Ga2Cu4AgLiS8 (Amm2), +1% biaxial strain in the (010) plane
functional: DFT (r2SCAN)
V/N: 19.0 Å³ per atom

SnPb4STe4 (I4/mmm), -1.6% uniaxial strain along [001]
functional: PET-OMAD-S (machine-learned potential)
V/N: 31.2 Å³ per atom

low cristobalite (silicon dioxide)
functional: rigid-ion Morse (force field)
V/N: 13.3 Å³ per atom
experimental value: volume = 14.11 Å³/atom (10 K, diffraction)

Mn3P (P6322)
functional: DFT (PBEsol)
remark: not the ground state
V/N: 12.7 Å³ per atom
experimental value: Mn3P (I-4): volume = 12.13 Å³/atom (diffraction)

C4H10N2O4 (P212121), at 8 GPa
functional: rVV10
V/N: 6.6 Å³ per atom
experimental value: C4H10N2O4 (P212121) at ambient pressure: volume = 8.11 Å³/atom (diffraction)

C10H6As4O4 (Fmmm)
functional: rVV10
V/N: 14.9 Å³ per atom

Pd7V (I4/mmm), +2% biaxial strain in the (110) plane
functional: DFT (r2SCAN)
V/N: 15.0 Å³ per atom

Mg4RbSb3 (P4/mmm)
functional: r2SCAN+D4
V/N: 30.9 Å³ per atom